First-principles data

## InTe (space group P6$_3$/mmc), ε$_{biax}$ = -3.6% in the (0001) plane, all other strains zero
hybrid DFT (HSE06) results
calculated minimum vertical band gap: 1.460 eV
observed: InTe (P63/mmc): band gap 2.1 eV (film, 1 layer, scanning tunnelling spectroscopy)

## VCl (space group Fm$\bar{3}$m)
SCAN results
remark: not the ground state
volume per atom: 19 Å³ per atom

## In2GaAlO6 (space group R3)
DFT (PBE) results
remark: doubtful
directional harmonic mean hole mass ⟨1/m$_h$*⟩⁻¹: 1.895 mₑ

## InTaSe$_4$ (space group P$\bar{6}$m2)
PBE+D3(BJ) results
calculated bandgap: 0.0 eV

## Cs$_2$CuYCl$_6$ (space group Fm$\bar{3}$m)
DFT (r2SCAN) results
formation energy from the elements: -2.1 eV per atom

## VSe2, sheet, on the lattice of NbSe2
DFT (PBEsol) results
maximum atom-resolved spin moment: 0.953 μB

## ordered ScIn$_{0.5}$Ga$_{0.5}$O$_3$ (space group R3)
SevenNet-0 (machine-learned potential) results
volume per atom: 12 Å³ per atom

## Sr$_2$TiSnO$_6$ (space group I4/m)
GLLB-SC results
effective mass of electrons: 0.68 mₑ

## Sr$_2$MgWO$_6$ (space group I4/m)
DFT (PBEsol) results
remark: doubtful
directional harmonic mean hole mass ⟨1/m$_h$*⟩⁻¹: 1.951 mₑ

## Mg$_2$ZnO$_3$ (space group P$\bar{3}$m1)
GW (G0W0@PBE) results
calculated bandgap: 4.9 eV

## Zn$_4$HfSnO$_8$ (space group P2/m), at the lattice parameters of Cd$_4$HfSnO$_8$
DFT (PBEsol) results
calculated bandgap: 1.2 eV

## B$_2$NP (space group Cmm2), at 1.5 gigapascals
PET-OMAD-S+D3(BJ) (machine-learned potential) results
minimum optical phonon frequency ω$_{min}$ at the Γ point (imaginary modes negative): -71.44 cm-1

## wurtzite ZnS
Stillinger-Weber (force field) results
modulus of rigidity (Hill average): 22.23 GPa
Young's modulus (Voigt–Reuss–Hill average): 61.01 GPa
C$_{11}$: 111.0 GPa
C$_{12}$: 64.78 GPa
C$_{13}$: 63.18 GPa
C$_{33}$: 111.5 GPa
observed: shear modulus 33.3 GPa (single crystal), Young's modulus 87.3 GPa (single crystal), C11 124 GPa (wurtzite (2H), single crystal, 298 K), C12 66.3 GPa, C13 50.9 GPa, C33 140.8 GPa

## K2TaNbO6 (space group R3m), +1.5% biaxial strain in the (0001) plane
DFT (PBE) results
calculated minimum vertical band gap: 2.418 eV

## RhCoPt2 (space group C2/m)
DFT (PBEsol) results
length of lattice vector a: 8.898 Å
unit cell dimension b: 2.695 Å
unit cell dimension c: 4.661 Å
volumetric mass density: 16.68 g/cm^3
average nearest-neighbor distance: 2.658 Å
conventional-cell β: 100.3 deg

## ordered GeS$_{0.5}$Se$_{0.5}$ (space group R$\bar{3}$m)
DFT (PBEsol) results
length of lattice vector a: 3.856 Å
unit cell dimension c: 18.86 Å
volumetric mass density: 5.258 g/cm^3
average nearest-neighbor distance: 2.705 Å
shortest Se–X distance (X in the first shell): 2.766 Å
distance from Se to its farthest first-shell neighbor: 2.766 Å